DFT results

When SnCo2Mn (Fm-3m) is measured, the formation enthalpy is -62.41 kJ/mol (powder, 298 K, high-temperature direct synthesis calorimetry).
Task: estimate the MACE-MPA-0 (machine-learned potential) result for full-Heusler SnCo₂Mn.
Answer: formation energy -0.13 eV/atom

Task: estimate the DFT (r2SCAN) result for monoclinic Fe₅Ge₂ in C2/m (spin-polarized, FM).
Answer: formation energy -0.03 eV/atom

Q: What does r2SCAN+D3(BJ)-ATM give for monoclinic C₂₀H₈S₂ in P2₁/c?
A: The formation energy is 0.00 eV/atom.

Task: estimate the hybrid DFT (HSE06) result for tetragonal Ag₄S₃ in I4₁/amd (remark: doubtful: it includes the strain energy of another functional's geometry).
Answer: formation energy 0.04 eV/atom

Task: estimate the OFR2 result for monoclinic InNiY₂ in P2₁/m (remark: doubtful: it includes the strain energy of another functional's geometry).
Answer: formation energy -0.44 eV/atom

Task: estimate the DFT-LDA result for rhombohedral Ga₆InP₇ in R3 (remark: doubtful: it includes the strain energy of another functional's geometry).
Answer: formation energy -0.36 eV/atom

Task: estimate the HSE06+D3(BJ) result for trigonal WHf₂S₂Se₄ in P3m1 (remark: doubtful: it includes the strain energy of another functional's geometry).
Answer: formation energy -1.06 eV/atom

Q: What does r2SCAN+D4 give for trigonal Ga₅In₃Se₅S₃ in P3m1 (remark: doubtful: it includes the strain energy of another functional's geometry)?
A: The formation energy is -0.69 eV/atom.